crystal & symmetry & system & method & remark & result & measured \\
\hline
ordered Ga$_{0.6}$Al$_{0.4}$Sb & Imm2 & - & PET-OMat-S (machine-learned potential) & - & E$_{f}$ -0.14 eV atom⁻¹ & - \\
S3 Ta1 Te1 W1 & - & 2D form & DFT-PBEsol & doubtful & work function φ 5.10 eV & - \\
Cu1 La1 O1 Sb1 & P4/nmm & - & DFT-PBEsol & - & N(E) within ~0.4 eV of E$_{F}$ 0.331 states/eV per atom & - \\
Ca2 H1 N1 & P-3m1 & - & PET-OMAD-S (machine-learned potential) & - & V/N 15.7 Å³ per atom & Ca2 H1 N1 (Fd-3m): volume 16.28 Å³/atom (293 K, diffraction) \\